DFT results

compound; symmetry; system; method; bulk modulus B_0 [GPa]; expt.
Rb2PdNiH6; P-3m1; -; HSE06; 25; -
CaSn2Bi2; R-3m; -; PET-OMAD-S (machine-learned potential); 37; -
CaMg5Se6; C2/m; -; PET-MAD-S 1.6 (machine-learned potential); 63; -
Ti5Mo4Ir; P4/mmm; -; PET-OMAD-S (machine-learned potential); 174; -
CrN2; P-6m2; -; r2SCAN; 352; CrN2 (P63/mmc): bulk modulus = 286 GPa (in situ high-pressure X-ray diffraction)
Ga4SiC4; P6_3mc; -; SevenNet-l3i5 (machine-learned potential); 151; -
MoPd7Pt; Imm2; -; PET-OMat-S (machine-learned potential); 189; -
Ba2PdSe; R-3m; -; LDA; 41; -
KN3; R-3m; -; PBEsol; 18; KN3 (I4/mcm): bulk modulus = 18.6 GPa (powder, X-ray equation of state)
YSc2Ge4; Immm; on the lattice of YSc2Si4; PBEsol; 124; -
YTaN2O; P4mm; at 10 GPa; HSE12s+SOC; 209; -
MgMo5S8; F-43m; on the lattice of MgMo5Se8; MACE-MPA-0 (machine-learned potential); 32; -